First-principles data

## Cu$_3$Nb$_2$O$_8$(010) slab (P-1), 4.8 Å thick
HSE06 results
remark: not the ground state
theoretical band gap: 3.3 eV
observed: Cu3Nb2O8 (P-1): band gap = 2.5 eV (film, 145 nm, 295 K, UV-vis absorption edge)

## HfZrNi$_2$Ge$_4$ (P4mm)
HSE06 results
density of states within about 0.4 eV of the Fermi level: 0.425 states/eV per atom

## HfZr$_4$Co$_5$ (P4/mmm), Na$_{\mathrm{Zr}}$ (site 1 of 2), 1/16 substitution
r²SCAN results
density of states within about 0.4 eV of the Fermi level: 0.509 states/eV per atom
spin polarisation near the Fermi level: 56.63 %

## La$_4$InCl$_5$ (C2/m), Vac$_{\mathrm{Cl}}^{0}$ (site 2 of 3), supercell size: 30 atoms, reference: pure elements
r2SCAN+SOC results
remark: doubtful: it includes the strain energy of another functional's geometry
formation energy: 4.6 eV

## InAl$_3$P$_2$Sb$_2$ (Cm)
r²SCAN results
formation energy: -0.4 eV per atom

## Ir$_5$Ge$_7$ (I4mm), Ge$_{\mathrm{Ir}}^{0}$ (10-fold site), supercell of 36 atoms
r²SCAN results
density of states within about 0.4 eV of the Fermi level: 0.201 states/eV per atom

## BaLa$_2$Pt(11-20) slab (R-3m), 6.3 Å thick
PBEsol results
work function: 2.8 eV

## TiVO$_4$(110) slab (Pmc2$_1$), 10.4 Å thick
BEEF-vdW results
largest spin moment on one atom: 1.011 μB

## LaCoGeN(100) slab (P4/nmm), 5.7 Å thick
HISS results
remark: doubtful: this k-mesh is coarse for a metal
work function: 2.8 eV

## Zr$_6$PdBi$_2$ (P31m), Vac$_{\mathrm{Zr}}^{0}$ (14-fold site), supercell of 27 atoms
HSE06 results
density of states within about 0.4 eV of the Fermi level: 0.617 states/eV per atom

## silicon telluride (Si$_2$Te$_3$) (P-31m)
rVV10 results
volume: 29 Å³ per atom

## B2 YbIn, He$_{\mathrm{i}}^{0}$, supercell of 32 atoms
r²SCAN results
largest shift of a host atom: 0.162 Å

## scheelite-type strontium molybdate, K$_{\mathrm{Sr}}$, 1/8 substitution
r²SCAN results
substitution energy: 5.9 eV

## InGeTe$_3$ (P-31m), Bi$_{\mathrm{Te}}$, 5.56% Bi-doped
HSE06+D3(BJ) results
theoretical widest gap near the Fermi level: 0.287 eV
theoretical gap between filled and empty levels: 0.000 eV

## Cd$_5$Zn$_3$Se$_6$Te$_2$ (R3m), Cd$_{\mathrm{Te}}^{0}$ (next to 4 Cd), supercell of 48 atoms
HSE06 results
mean outward shift of the defect site's first shell of neighbours: -0.018 Å
largest shift of a host atom: 0.710 Å

## Ta2NbWSe8 (Pmm2), N substituting for Se (next to 1 Ta and 2 W), 1 in 16
MACE-MPA-0 (machine-learned potential) results
remark: doubtful: it includes the strain energy of another functional's geometry
substitution energy: 1.3 eV

## Ti$_2$Fe$_3$Sb$_2$(11-20) slab (R3m), 4.2 Å thick
r2SCAN+rVV10 results
remark: doubtful: it includes the strain energy of another functional's geometry
surface energy: 2.1 J/m²

## Mn$_3$Sn(0001) slab (P6$_3$/mmc), 8.5 Å thick
r²SCAN results
theoretical band gap: 0.0 eV

## RbTl3I4 (Cmmm), neutral H interstitial, 32-atom cell
PBEsol results
largest shift of a host atom: 0.236 Å

## AgBi$_2$O$_3$F (P2$_1$/m), Pb$_{\mathrm{Ag}}$, 1/4 substitution
r²SCAN results
substitution energy: 0.1 eV

## Ni$_3$Fe (Cm), O$_{\mathrm{i}}^{0}$, supercell of 32 atoms
r²SCAN results
density of states within about 0.4 eV of the Fermi level: 0.853 states/eV per atom
spin polarisation near the Fermi level: -66.47 %
net spin moment of the cell: 40.83 μB
largest spin moment on one atom: 3.071 μB

## Hf$_2$Zr$_2$S$_5$Te$_3$ (Pm), sheet, 3 monolayers
HSE06+D3(BJ) results
work function: 5.1 eV

## V$_5$GaAl$_2$ (I4/mmm)
BEEF-vdW results
density of states within about 0.2 eV of the Fermi level: 0.861 states/eV per atom

## MgInAlTe$_4$ (I-4), Pb$_{\mathrm{In}}$, 1/5 substitution
SevenNet-l3i5 (machine-learned potential) results
substitution energy: 0.4 eV